## NbMoMnB2 (P4/mbm)
DFT (r2SCAN) results
formation energy from the elements: -0.58 eV/atom

## ScSbN (I4/mmm)
r²SCAN+rVV10 results
formation energy from the elements: -1.22 eV/atom

## NiScSbO5 (Cc)
r²SCAN+U results
calculated direct gap Eg^dir: 3.40 eV

## Na2NiCoO4 (P2/m)
DFT (r2SCAN) results
volumetric mass density: 4.96 g cm⁻³
signed distance to the hull of all other phases (positive above): 4 meV atom⁻¹
atomization energy per atom: 4.35 eV/atom

## WMn2B2 (Cmmm)
DFT (r2SCAN) results
largest atom-resolved magnetic moment: 2.55 Bohr magnetons
magnetisation μ0M: 0.77 T
modulus of the electron spin polarization P(EF): 12 %
energy of the lowest non-ferromagnetic order relative to the ferromagnetic state: 7 meV per magnetic atom

## calcite-type AlBO3 (R-3c)
the RPA on the bulk modulus (on r²SCAN's orbitals) results
bulk modulus K calculated within the RPA: 220 GPa
expt.: bulk modulus = 207.2 GPa (synchrotron powder XRD in a diamond anvil cell at room temperature)

## Nb4V3Mn11 (10-11) surface (P-3m1)
DFT (r2SCAN) results
surface energy σ: 2.02 J m⁻²

## InZrN (P3m1)
DFT (r2SCAN) results
formation energy from the elements: -1.14 eV/atom

## Ba2BiCoO6 (I4/mmm)
DFT (r2SCAN) results
formation energy from the elements: -1.95 eV/atom

## LiBe4P3 (I-4m2)
DFT (r2SCAN) results
shear modulus μ: 37 GPa
Young's modulus E: 92 GPa

## AgMg2(PO4)2 (P-1)
DFT (r2SCAN) results
average volume per atom: 11.7 Å3/atom

## VCrGe2 (C2/m)
DFT (r2SCAN) results
formation energy from the elements: -0.11 eV/atom